Calculated properties

crystal; symmetry; case; method; remark; result; observed
NiCdO₄; Amm2, orthorhombic; 15 GPa; vdW-DF-C09; -; total magnetic moment per atom 0.0 μB/atom; -
CrSBr (chromium thiobromide); Pmmn, orthorhombic; spin-unpolarized; rev-vdW-DF2; -; volume per atom 18 Å3/atom; -
LaLuO₃ (lanthanum lutetium oxide); P-3m1, trigonal; -; HSE06; -; computed smallest valence-to-conduction band gap at the same k-point 5.612 eV; LaLuO3 (Pnma): optical gap 5.6 eV (at an unstated temperature, on a single crystal)
Cs₂Au₄CdS₄; Ibam, orthorhombic; -; PBE; -; electron effective mass m* 0.49 m_0; -
CaTi₂SnO₆; Fm-3m, cubic; -; MACE-MPA-0 (machine-learned potential); -; lowest zone-center optical phonon frequency (negative if imaginary) -182.2 cm^-1; -
ordered AlAs₀.₈Sb₀.₂; R3m, rhombohedral; uniaxial strain ∥ [0001]: +1.6%; MS2; -; computed energy gap 0.8 eV; -
body-centered tetragonal indium metal; -; -; r2SCAN; -; volume per atom 26 Å3/atom; volume 26.14 Å³/atom (diffraction)
In₄C₃N; Pm-3m, cubic; -; PBEsol; -; "electronic density of states near the Fermi level (within about 0.2 eV) 0.537 states/eV per atom; Voigt–Reuss–Hill shear modulus 67.22 GPa; polycrystalline Young's modulus (Hill) 175.3 GPa; elastic modulus C11 249.6 GPa; elastic modulus C12 98.60 GPa; elastic modulus C44 62.22 GPa"; -
Ti₂TaAl₅; Pmm2, orthorhombic; -; PET-OMAD-S (machine-learned potential); -; ΔH_f -0.4 eV/atom; -
InGa₂AlSb₄; Pm, monoclinic; -; PBE; -; mean distance between the antimony site and the 4 closest atoms 2.741 Å; -
ordered Cd₀.₅Zn₀.₅Te; P3m1, trigonal; under biaxial strain of -3% in the (0001) plane; LDA; without LO-TO splitting; maximum zone-center phonon frequency (no LO-TO splitting) 190 cm^-1; -
Ba2TiSnO6; Fm-3m; +0.75% biaxial strain in the (110) plane; PBE; -; "elastic strain energy 1.296 meV/atom; mean in-plane stress σ_∥ (positive = tensile) 2.244 GPa"; -